Simulation summary

- tetragonal Cs2PdHgBr6 (I4/mmm): r2SCAN mean atomic volume 34.8 Å³ per atom
- cubic V6RhGa (Pm-3), -1.5% biaxial strain in the (110) plane: PBEsol mean atomic volume 12.9 Å³ per atom
- monoclinic NaHgTe (C2/m): r2SCAN mean atomic volume 33.5 Å³ per atom
- rhombohedral Na5H4F (R-3m), +1% biaxial strain in the (0001) plane: vdW-DF mean atomic volume 14.5 Å³ per atom
- orthorhombic Li3PSe4 (Pmn2_1), -2.4% biaxial strain in the (010) plane: HSE06 mean atomic volume 22.6 Å³ per atom
- monoclinic BaAl4O7 (C2/c): PBEsol mean atomic volume 13.8 Å³ per atom
- L12 Pd3Sn, -1.5% biaxial strain in the (111) plane: LDA mean atomic volume 15.0 Å³ per atom [expt.: unstrained Pd3Sn (Pm-3m): volume 15.71 Å³/atom (diffraction)]
- monoclinic Hf4Se5S3 (Pm): r2SCAN+D3(BJ) mean atomic volume 24.5 Å³ per atom
- rhombohedral Cd5Se4Te (R3m): PET-MAD-S 1.6 (machine-learned potential) mean atomic volume 30.1 Å³ per atom
- monoclinic Pb4CdTe5 (C2/m), at 4.5 GPa: r2SCAN mean atomic volume 30.8 Å³ per atom
- rhombohedral RuCo3GeSi3 (R3), -2% biaxial strain in the (0001) plane: LDA mean atomic volume 11.1 Å³ per atom
- tetragonal Ti8Ru3Ag (P4/mmm): r2SCAN mean atomic volume 15.7 Å³ per atom
- rhombohedral Hf3In2 (R-3m), at 2 GPa: PBEsol mean atomic volume 20.8 Å³ per atom
- SiCoGe (Pnma): PBEsol mean atomic volume 13.8 Å³ per atom
- tetragonal CsRb2RhO4 (I-4m2), -3% uniaxial strain along [001]: HSE06 mean atomic volume 20.7 Å³ per atom
- CH7N7O4 (Pc), at 4.5 GPa: LDA mean atomic volume 7.3 Å³ per atom [expt.: CH7N7O4 (Pc) at ambient pressure: volume 9.59 Å³/atom (293 K, diffraction)]
- tetragonal Y2FeAu (P4/mmm), -0.75% biaxial strain in the (001) plane: SevenNet-0 (machine-learned potential) mean atomic volume 21.8 Å³ per atom
- monoclinic C5H2BrI2N (P2_1/c): SevenNet-l3i5+D3(BJ) (machine-learned potential) mean atomic volume 18.5 Å³ per atom [expt.: volume 18.93 Å³/atom (299 K, diffraction)]
- rocksalt InP (Fm-3m): SevenNet-0 (machine-learned potential) mean atomic volume 21.2 Å³ per atom [expt.: InP (F-43m): volume 25.41 Å³/atom (diffraction)]
- cubic Zr4Au4AlGa3 (P-43m), +3% uniaxial strain along [001]: PET-OMat-S (machine-learned potential) mean atomic volume 21.1 Å³ per atom
- Co2Pt5Ni3Si5 (R3m): PBEsol mean atomic volume 14.1 Å³ per atom
- BaAg2SnSSe3 (Cm): r2SCAN mean atomic volume 27.5 Å³ per atom
- monoclinic C4H8CuN2O4 (P2_1/c): HSE06+D3 mean atomic volume 8.3 Å³ per atom [expt.: volume 8.43 Å³/atom (298 K, diffraction)]
- cubic Nb8Ti3AlMo4 (Pm-3m): MACE-MPA-0 (machine-learned potential) mean atomic volume 16.9 Å³ per atom
- hexagonal LuNi5 (P6/mmm), +3% uniaxial strain along [0001]: HSE06 (remark: doubtful) mean atomic volume 13.6 Å³ per atom [expt.: unstrained LuNi5 (P6/mmm): volume 13.39 Å³/atom (diffraction)]
- rock-salt GaAs (Fm-3m): r2SCAN mean atomic volume 18.9 Å³ per atom [expt.: GaAs (F-43m): volume 22.59 Å³/atom (diffraction)]
- tetragonal CBrN (I4mm): rVV10 mean atomic volume 25.0 Å³ per atom
- monoclinic Sc4Sb2Se9 (Cm): rev-vdW-DF2 mean atomic volume 25.0 Å³ per atom
- C18H8N4Te2 (C2/m), at 1 GPa: r2SCAN+D3(BJ) mean atomic volume 10.3 Å³ per atom
- orthorhombic Ta5Ga6 (Cmmm), at 10 GPa: N12 mean atomic volume 15.1 Å³ per atom
- trigonal H8TiAs2F6 (P-3m1): SevenNet-l3i5+D3(BJ) (machine-learned potential) (remark: doubtful: it relaxed to a cell whose proportions differ from the given one's by over 8%) mean atomic volume 10.7 Å³ per atom
- Co2GaGe (Fm-3m), +2.25% uniaxial strain along [111]: SCAN mean atomic volume 11.8 Å³ per atom